Computed values

TaN [No. 109], (110) in-plane biaxial strain of -1.5%; PBEsol0 (remark: doubtful: the step to a band edge, which was taken from another method's bands, may not hold here); calculated band-gap energy: 1.75 eV; vs lab value: unstrained TaN (ε, hexagonal, P-62m): band gap 0 eV (a metal, no gap)
InGaS₃ [No. 194]; PBE+D3(BJ); calculated band-gap energy: 0.00 eV; vs lab value: InGaS3 (P61): band gap 2.73 eV (imaging spectroscopic ellipsometry)
LiTl₃Ga₃Bi [No. 99], +2.4% [110]/[001] shear strain; PBE+D3; calculated band-gap energy: 0.00 eV
half-Heusler ScPtSb [F-43m]; HSE06; calculated band-gap energy: 0.98 eV